When Sr₃Bi₂O₈ in R3̄m (in the Sr₃V₂O₈ lattice) is calculated with evGW0@PBEsol, the computed smallest direct gap is 3.315 eV.
When Ba₄CaTe₅ in R3̄m is calculated with SevenNet-l3i5 (machine-learned potential), the volume is 41.5 Å³/atom.
We ran PET-OMat-S (machine-learned potential) on Zr₂Ir₂Al₃Ga in Cm (+3% biaxial strain parallel to (010)) and found that its volume is 17.6 Å³/atom.
We ran DFT (r2SCAN) on V₂Mn₃CoSi₂ in R3m and found that its elastic constant C44 is 164.7 GPa, its Poisson's ratio (Hill average) is 0.247, its longitudinal speed of sound in a polycrystal is 8.238 km/s, its transverse speed of sound in a polycrystal is 4.773 km/s and its elastic Debye temperature is 710.1 K.
We ran hybrid DFT (HSE06) on AlHf₂NbO₈ in I4̄m2 and found that its volume is 11.9 Å³/atom.
We ran DFT (r2SCAN) on trinickel carbide in P6₃22 and found that its bulk modulus is 233 GPa.
When C8H7BrO2Ru (P-1) at ambient pressure is measured, the volume is 12.71 Å³/atom (298 K, diffraction). When C₈H₇BrO₂Ru in P1̄ (at p = 6 GPa) is calculated with r2SCAN+D3(BJ), the volume is 9.2 Å³/atom.
When Cu3CaTe4 in P-43m is calculated with r2SCAN+rVV10, the volume is 25.5 Å³/atom.
We ran r2SCAN+rVV10 on EuGe₂P₂ in R3̄m and found that its density of states within about 0.2 eV of the Fermi level is 0.543 states/eV per atom, its spin polarisation near the Fermi level is 94.52 % and its largest spin moment on one atom is 6.512 μB.
When Sc5HfAg4 in P4/mmm is calculated with hybrid DFT (HSE06), the volume is 20.9 Å³/atom.
As measured, MnS2 (pyrite, Pa-3) has an ordered moment of 5 μB (for Mn). When manganese disulphide in Fmm2 is calculated with PBEsol+SOC, the density of states within about 0.2 eV of the Fermi level is 0.855 states/eV per atom, the largest spin moment on one atom is 2.451 μB and the largest orbital moment on one atom, in size is 0.003 μB.
We ran hybrid DFT (HSE06) on In₂CS in I4̄2d (+4.5% [110] uniaxial strain, lateral dimensions fixed) and found that its computed band gap is 1.23 eV.
When breathing pyrochlore CuInCr₄Se₈ (↑↑↓↓) is calculated with DFT (r2SCAN), the net magnetic moment is 0.00 μB/atom.
We ran r2SCAN+D3(BJ) on Ca₂Al₂Se₅ in P3̄m1 and found that its mean electron effective mass is 0.22 m_e.
When CuAg₂Se in C2/m is calculated with DFT (r2SCAN), the density of states within about 0.2 eV of the Fermi level is 0.192 states/eV per atom.
As measured, unstrained BaRuO3 (R-3m) has a volume of 13.78 Å³/atom (diffraction). When barium ruthenium trioxide in P6₃mc (-3% biaxial strain parallel to (101̄0)) is calculated with DFT (r2SCAN), the volume is 13.9 Å³/atom.
When MoCu₃Co₂ in P6̄m2 (in the MoRu₃Co₂ lattice) is calculated with DFT-PBEsol (remark: doubtful), the magnetocrystalline anisotropy (positive for an easy axis) is -0.088 meV/atom, the magnetocrystalline anisotropy per volume (positive for an easy axis) is -1.109 MJ/m³ and the orbital moment of the most magnetic element is 0.097 μB.
We ran rSCAN on CuCd2ScTe4 in Aem2 (remark: doubtful: it includes the strain energy of another functional's geometry) and found that its energy relative to the I-42m order is 5.150 meV/atom.
We ran MACE-MPA-0 (machine-learned potential) on Pb₂CdSnTe₄ in R3m (at p = 1 GPa) and found that its volume is 32.2 Å³/atom.
When SrEuPd₂As₂ in Imm2 is calculated with DFT (r2SCAN), the volume is 22.9 Å³/atom.
When Cd4MgHgSe4Te2 in Pmm2 (at 3 GPa) is calculated with hybrid DFT (HSE06), the computed band gap is 1.26 eV.
We ran LAK on carbon diselenide in Pa3̄ (remark: doubtful: it includes the strain energy of another functional's geometry) and found that its formation energy is 0.63 eV/atom.
We ran MACE-MPA-0+D3(BJ) (machine-learned potential) on C₁₈H₁₂Br₄ in P1̄ (at p = 8 GPa) (remark: doubtful: it relaxed to a cell whose proportions differ from the given one's by over 8%; without LO-TO splitting) and found that its highest zone-center phonon frequency is 3203 cm-1.
We ran DFT (r2SCAN) on LiMnAu₂ in Fm3̄m and found that its density of states within about 0.2 eV of the Fermi level is 0.379 states/eV per atom, its mean Fermi velocity is 9.170 10⁵ m/s, its spin polarisation near the Fermi level is -27.65 % and its largest spin moment on one atom is 4.213 μB.
We ran OFR2 on Ti₃HfC₄ in Cmmm (remark: doubtful: it includes the strain energy of another functional's geometry) and found that its formation energy is -1.03 eV/atom.
When Mn₃CoPtNi in P4mm is calculated with SevenNet-l3i5 (machine-learned potential) (remark: without LO-TO splitting), the highest zone-center phonon frequency is 283 cm-1.
When Ba₃IrO₆ in C2/m is calculated with mBEEF, the mean electron effective mass is 0.88 m_e.
We ran PET-MAD-S 1.6 (machine-learned potential) on Al5Ga3N8 in C222 (+0.75% uniaxial strain along [100]) and found that its volume is 8.7 Å³/atom.
We ran hybrid DFT (HSE06) on MgSc₄Al₅ in P4/mmm (+1.5% biaxial strain parallel to (001)) and found that its computed band gap is 0.00 eV.
We ran OFR2 on Sc₄PbAsTe₂ in P2/m and found that its density of states within about 0.2 eV of the Fermi level is 0.377 states/eV per atom.
We ran optB88-vdW on PdSn3 in Pmmn (+1% biaxial strain in the (001) plane) (remark: doubtful: the k-mesh, or the interpolation on it, may be too coarse) and found that its density of states within about 0.2 eV of the Fermi level is 0.464 states/eV per atom.
When Mg2Hg2S3Te in Pmmm is calculated with DFT (r2SCAN), the density of states within about 0.2 eV of the Fermi level is 0.151 states/eV per atom.